| crystal | symmetry | case | functional | result | expt. |
|---|---|---|---|---|---|
| InGa2AlP4 | #111 | - | PET-OMat-S (machine-learned potential) | mean atomic volume 22.2 Å3/atom | - |
| Ca3ScNSb2 | #71 | - | HSEsol | calculated Eg (direct) 0.748 eV | - |
| FrMnBi | #129 | - | hybrid DFT (HSE06) | magnetization M 0.00 Bohr magnetons per atom | - |
| Pd5Si2 | C2/c | at 4 GPa | DFT-PBEsol | mean atomic volume 14.0 Å3/atom | - |
| ScNi6Zn | #187 | - | OFR2 | magnetization M 0.20 Bohr magnetons per atom | - |
| Sn2CdO2I2 | C2/m | - | vdW-DF-cx | E_f -1.31 eV per atom | - |
| PtSn | Pm-3m | - | AM05 | E_f -0.23 eV per atom | PtSn (P63/mmc): formation enthalpy -117.2 kJ/mol (298 K, direct calorimetry) |
| PtNi3S6 | #146 | - | MS1 | N(E) within ~0.2 eV of EF 0.576 states/eV per atom | - |